First-principles data

[PET-OMat-S (machine-learned potential)] ordered PbS0.5Se0.5 (space group No. 156) (remark: without LO-TO splitting): highest-frequency Γ mode without LO–TO splitting = 151 1/cm
[SevenNet-l3i5 (machine-learned potential)] As2BGa (space group No. 160) (remark: without LO-TO splitting): highest-frequency Γ mode without LO–TO splitting = 547 1/cm
[PET-OMat-S (machine-learned potential)] CFe2In2Se (space group No. 99) (remark: without LO-TO splitting): highest-frequency Γ mode without LO–TO splitting = 604 1/cm
[MACE-MPA-0 (machine-learned potential)] SnZnSe2 (space group R-3m) (remark: without LO-TO splitting): highest-frequency Γ mode without LO–TO splitting = 142 1/cm
[DFT-PBEsol] TaNbP2 (space group Pc), +1% biaxial strain in the (001) plane (remark: without LO-TO splitting): highest-frequency Γ mode without LO–TO splitting = 404 1/cm
[MACE-MPA-0 (machine-learned potential)] BaMoO2S (space group No. 123) (remark: without LO-TO splitting): highest-frequency Γ mode without LO–TO splitting = 340 1/cm
[PET-OMAD-S (machine-learned potential)] SbGa4AlN6 (space group P3m1) (remark: without LO-TO splitting): highest-frequency Γ mode without LO–TO splitting = 730 1/cm
[PET-OMAD-S (machine-learned potential)] RuMg (space group P4/mmm) (remark: without LO-TO splitting): highest-frequency Γ mode without LO–TO splitting = 331 1/cm
[Stillinger-Weber (force field)] ordered CdS0.6Se0.2Te0.2 (space group No. 44) (remark: without LO-TO splitting): highest-frequency Γ mode without LO–TO splitting = 374 1/cm
[PET-OMat-S (machine-learned potential)] A15 Mo3Os (space group No. 223), -1.2% biaxial strain in the (001) plane (remark: without LO-TO splitting): highest-frequency Γ mode without LO–TO splitting = 287 1/cm
[DFT-PBE] Al2NbNi (space group No. 119), +3% biaxial strain in the (001) plane (remark: without LO-TO splitting): highest-frequency Γ mode without LO–TO splitting = 354 1/cm
[MACE-MPA-0 (machine-learned potential)] ordered AgTa0.5Nb0.5S3 (space group No. 26) (remark: without LO-TO splitting): highest-frequency Γ mode without LO–TO splitting = 423 1/cm
[DFT-PBEsol] ordered Ga0.5Al0.5As0.5Sb0.5 (space group No. 156) (remark: without LO-TO splitting): highest-frequency Γ mode without LO–TO splitting = 323 1/cm
[DFT-PBE] GeN4Si2 (space group No. 6), at 10 GPa (remark: without LO-TO splitting): highest-frequency Γ mode without LO–TO splitting = 1050 1/cm
[MACE-MPA-0 (machine-learned potential)] GeSb2Se4 (space group No. 119) (remark: without LO-TO splitting): highest-frequency Γ mode without LO–TO splitting = 142 1/cm
[AM05] AlPt2 (space group No. 139) (remark: without LO-TO splitting): highest-frequency Γ mode without LO–TO splitting = 358 1/cm
[DFT-PBEsol] calcium titanate (space group No. 221), on the lattice of PbTiO3 (remark: without LO-TO splitting): highest-frequency Γ mode without LO–TO splitting = 514 1/cm
[DFT-PBE] gamma-MoC (space group P-6m2), +1% uniaxial strain along [0001] (remark: without LO-TO splitting): highest-frequency Γ mode without LO–TO splitting = 582 1/cm
[DFT-PBEsol] lead(II) oxide, ultrathin sheet (remark: without LO-TO splitting): highest-frequency Γ mode without LO–TO splitting = 480 1/cm
[MACE-MPA-0 (machine-learned potential)] Cr3Mn3Ge2 (space group P-6m2) (remark: without LO-TO splitting): highest-frequency Γ mode without LO–TO splitting = 260 1/cm
[rev-vdW-DF2] tolbachite (copper(II) chloride) (space group No. 12) (remark: without LO-TO splitting): highest-frequency Γ mode without LO–TO splitting = 289 1/cm
[PET-OMat-S (machine-learned potential)] ordered Ta0.5Nb0.5Co2 (space group No. 216) (remark: without LO-TO splitting): highest-frequency Γ mode without LO–TO splitting = 356 1/cm
[DFT-PBEsol] Cs4S4Sn (space group No. 215), +3.6% biaxial strain in the (001) plane (remark: without LO-TO splitting): highest-frequency Γ mode without LO–TO splitting = 316 1/cm
[PET-OMat-S (machine-learned potential)] AlBP2 (space group No. 115), +3% shear strain between [110] and [001] (remark: without LO-TO splitting): highest-frequency Γ mode without LO–TO splitting = 667 1/cm
[PET-OMat-S (machine-learned potential)] Sb2SnTe4, ultrathin sheet (remark: without LO-TO splitting): highest-frequency Γ mode without LO–TO splitting = 160 1/cm
[SevenNet-0 (machine-learned potential)] CrMoN2 (space group No. 25) (remark: without LO-TO splitting): highest-frequency Γ mode without LO–TO splitting = 649 1/cm
[BKS (force field)] low cristobalite (silica), +2.25% shear strain between [110] and [001] (remark: without LO-TO splitting): highest-frequency Γ mode without LO–TO splitting = 1236 1/cm; vs measured: unstrained SiO2 (P41212): highest zone-centre phonon 1196 cm⁻¹ (powder, infrared spectroscopy)
[CHGNet 0.3.0 (machine-learned potential)] AuSn (space group No. 194), on the lattice of PtSn (remark: doubtful: it relaxed to a cell whose proportions differ from the given one's by over 8%; without LO-TO splitting): highest-frequency Γ mode without LO–TO splitting = 139 1/cm
[PET-OMat-S (machine-learned potential)] Hf2N4RuZr (space group No. 47) (remark: without LO-TO splitting): highest-frequency Γ mode without LO–TO splitting = 600 1/cm
[rVV10] ReCu2Cl6 (space group R-3) (remark: not the ground state; without LO-TO splitting): highest-frequency Γ mode without LO–TO splitting = 322 1/cm
[PET-OMat-S+D3(BJ) (machine-learned potential)] SSeW, ultrathin sheet, +2% biaxial strain in its plane (remark: without LO-TO splitting): highest-frequency Γ mode without LO–TO splitting = 411 1/cm
[PET-OMAD-S (machine-learned potential)] Ag2HgMg3Y3 (space group No. 38) (remark: without LO-TO splitting): highest-frequency Γ mode without LO–TO splitting = 268 1/cm